Simulation summary

GGA-PBEsol predicts that the InSb (110) surface (9.2 Å thick film) has a calculated direct band gap of 0.799 eV. Experimentally, bulk InSb (zinc blende, F-43m) has a band gap of 0.24 eV. GGA-PBEsol gives a Sn dopant on an Al site (SnAl) (site 2 of 2) in AlInAs2 [R3m, no. 160] (1/8 substitution) (remark: doubtful) a length of lattice vector c of 40.92 Å. GGA-PBEsol predicts that WIrO5 [Pm, no. 6] has a N(E) within ~0.4 eV of E_F of 0.273 states/eV per atom. GGA-PBE gives the (11-20) surface of ScInN2 [P3m1] (5.3 Å film) an ionization energy of 4.41 eV. PBE+D3(BJ) gives a two-dimensional structure of Pt3SnS2Se6 [P2/m, no. 10] (2-layer stack) a cleaving energy of 0.53 J m-2. r²SCAN gives a Hf dopant on a Th site (HfTh) in ThB6 [Pm-3m, no. 221] (1/4 substitution) a N(E) within ~0.4 eV of E_F of 0.230 states/eV per atom. GGA-PBE predicts that substitutional Ta (TaTi) in α-Ti [P6_3/mmc, no. 194] (1/36 substitution) has a unit cell dimension a of 2.938 Å, a length of lattice vector c of 4.663 Å, an average distance from the dopant site to its 12 nearest neighbors of 2.917 Å and an atomic volume change ΔΩ/Ω_0 of 0.186 %. PBE+D3(BJ) predicts that a two-dimensional structure of InSbTe3 [R3m, no. 160] (2-layer stack) has an average nearest-neighbor distance ⟨d_NN⟩ of 2.980 Å, a thickness t measured between outermost atomic centres of 16.92 Å and an avg. interlayer spacing of 9.812 Å. r2SCAN+D4 gives AlInS3 [R32, no. 155] a calculated E_g of 2.21 eV. GGA-PBEsol predicts that the AgW3Ta (010) surface [Cm, no. 8] (6.8 Å thick film) has a N(E) within ~0.2 eV of E_F of 0.853 states/eV per atom. r2SCAN+rVV10 predicts that the Heusler InAu2Sc (110) surface (9.5 Å thick film) (remark: doubtful: it includes the strain energy of another functional's geometry) has a γ_surf of 1.28 J m-2. HSE06@PBE predicts that the TaAlO4 (001) surface [P2/c, no. 13] (4.9 Å thick film) has a CBM depth below vacuum of 3.44 eV. PBE+D3 gives the Au2S3 (010) surface [Fdd2, no. 43] (3.6 Å thick film) an ionization energy of 5.82 eV. GGA-PBE gives the (10-10) surface of wurtzite AlN [P63mc] (8.1 Å film) a CBM depth below vacuum of 3.10 eV. Measurements on AlN (wurtzite, P63mc) find an electron affinity of 1.9 eV (298 K). GGA-PBEsol predicts that the TiHfO4 (100) surface [I-4m2, no. 119] (3.9 Å thick film) has an average nearest-neighbor distance ⟨d_NN⟩ of 1.891 Å, a film thickness (nucleus to nucleus) of 3.200 Å and a smallest interatomic separation of 1.777 Å. GGA-PBE gives a N dopant on an O site (NO) in ZrSiO4 [I4_1/amd, no. 141] (1/24 substitution) a calculated largest energy gap near the Fermi level of 3.177 eV and a calculated electronic gap between occupied and empty levels of 0.681 eV. As measured, undoped ZrSiO4 (body-centred tetragonal, I41/amd) has a band gap of 6.5 eV (approximate).